With r²SCAN, we obtain for CaGa2 (space group P63/mmc) a V/N of 21 Å^3/atom.

With GGA-PBE, we obtain for In2Ag3Sn2 (space group C2/m) a density of states within about 0.2 eV of the Fermi energy of 0.365 states/eV per atom.

Calculations on Ge3Si3N8 (space group R3) ((10-10) biaxial strain, ε∥ = +2.4%, ε⊥ = 0) with MACE-MPA-0 (machine-learned potential) yield a strain energy of 18.94 meV atom⁻¹ and a ⟨σ∥⟩ (tension positive) of 11.09 GPa.

With GGA-PBE, we obtain for Ti2TaAg3 (space group P4/mmm) (remark: doubtful: it includes the strain energy of another functional's geometry) a ΔEf of 0.2 eV/atom.

With GGA-PBEsol, we obtain for niobium(V) oxide (space group I4/mmm) a V/N of 19 Å^3/atom. In experiments on Nb2O5 (C2/c), the volume is 11.91 Å³/atom (diffraction).

Calculations on Pb6ZnSe7 (space group R-3m) with GGA-PBEsol yield a cell parameter a of 4.225 angstrom, a lattice parameter c of 72.79 angstrom, a theoretical density of 8.240 g/cm3, a mean distance to the closest neighbouring atom of 2.973 angstrom, a shortest center-to-vertex distance in the Zn coordination polyhedron of 2.764 angstrom and a longest center-to-vertex distance in the Zn coordination polyhedron of 2.764 angstrom.

With PET-MAD-S 1.6 (machine-learned potential), we obtain for Cs2LiScCl6 (space group R-3m) a V/N of 28 Å^3/atom. Measurements on it find a volume of 27.66 Å³/atom (diffraction).

With r²SCAN+D4, we obtain for BiSb3Se3Te3 (space group R3m) (+2.4% biaxial strain in the (001) plane) (remark: doubtful: the gap is so narrow that the bands may be crossed or inverted) a calculated bandgap of 0.1 eV.

With LDA, we obtain for RuIrBr6 (space group P-31m) (remark: doubtful: it includes the strain energy of another functional's geometry) a ΔEf of -0.6 eV/atom.

With GFN1-xTB (tight binding), we obtain for rutile TiO2 (space group P42/mnm) (at 5 GPa) a V/N of 9 Å^3/atom. As measured, TiO2 (P42/mnm) at ambient pressure has a volume of 10.40 Å³/atom (diffraction).

With non-SCC DFTB (tight binding), we obtain for SiO2 (space group P6222) (-1% uniaxial strain along [0001]) a V/N of 13 Å^3/atom. In the lab, unstrained SiO2 (P6222) shows a volume of 13.23 Å³/atom (diffraction).

With SCAN, we obtain for KScHf2O6 (space group Amm2) (remark: doubtful) an electron effective mass of 2.12 m₀.